* CuBiAsCl (P3m1): HSEsol theoretical smallest direct gap 1.457 eV
* rhombohedral LaOF: HSE06@PBE theoretical smallest direct gap 6.490 eV
* alpha-HgI2 (P42/nmc), +1.2% (001) biaxial strain: LDA (VWN) theoretical smallest direct gap 0.839 eV [experiment: unstrained HgI2 (tetragonal, P42/nmc): band gap = 2.15 eV]
* BaAl2TiO6 (R32), at 4 GPa: revPBE theoretical smallest direct gap 1.637 eV
* ordered Mg0.5Zn0.5Sn0.5Ge0.5O3 (R3), P = 4 GPa: HSE06@PBE theoretical smallest direct gap 4.532 eV
* cubic BaSnO3: GW (G₀W₀@PBE) theoretical smallest direct gap 1.786 eV [experiment: smallest direct gap = 3.5 eV (single crystal, onset of direct absorption, approximate, ellipsometry)]
* Bi5SbSeTe8, 2D sheet, uniaxial ε = +0.75% along the shortest lattice translation: PBE0@PBE theoretical smallest direct gap 2.056 eV
* ScNbN2O (Cmmm): GW (G₀W₀@PBE) theoretical smallest direct gap 2.532 eV
* ordered YIn0.5Ga0.5O3 (P-6m2), P = 12 GPa: DFT-PBEsol theoretical smallest direct gap 3.068 eV
* HfSSe (P3m1), +0.5% (0001) biaxial strain: DFT-HSE06 theoretical smallest direct gap 2.407 eV
* LiSbTe2 (R-3m): HSE06+D3(BJ) theoretical smallest direct gap 1.071 eV
* ordered GeS0.5Te0.5 (Pm), -0.8% (100) biaxial strain: PW91 (remark: doubtful: the gap is so narrow that the bands may be crossed or inverted) theoretical smallest direct gap 0.180 eV
* Ruddlesden-Popper Sr2TiO4 (I4/mmm), P = 2 GPa: WC theoretical smallest direct gap 2.147 eV
* ordered Hf0.5Zr0.5O2 (P-4m2): DFT-r2SCAN theoretical smallest direct gap 4.959 eV
* ordered Na0.5Li0.5TaO3 (Cmmm): HSE06@PBE theoretical smallest direct gap 4.638 eV
* HfSn3O6 (P4/mmm), at 6 GPa: HSE06@PBE theoretical smallest direct gap 2.803 eV
* LiF (Fm-3m): HSE06@PBE theoretical smallest direct gap 11.47 eV [experiment: band gap = 14.2 eV (single crystal, direct)]
* PbZnTe2 (I4/mcm), P = 4 GPa: mBJ theoretical smallest direct gap 0.239 eV
* MgCd2ZnTe4 (Pm), at 4.5 GPa: DFT-r2SCAN theoretical smallest direct gap 1.750 eV
* Na3Cu5O4 (Cm), -2.4% (001) biaxial strain: HSEsol theoretical smallest direct gap 2.176 eV
* ordered PbS0.5Se0.5 (R-3m): DFT-HSE06 theoretical smallest direct gap 0.696 eV [experiment: PbS0.5Se0.5 (alloy, Fm-3m): band gap = 0.33 eV (300 K)]
* AlB5P6 (Cm): GFN1-xTB (tight binding) theoretical smallest direct gap 0.876 eV
* Al3As2Sb (Cm): GW (G₀W₀@PBEsol) theoretical smallest direct gap 1.624 eV
* BeAl2P2S (P-6m2), in the unit cell of BeSc2P2S: DFT-PBE theoretical smallest direct gap 0.802 eV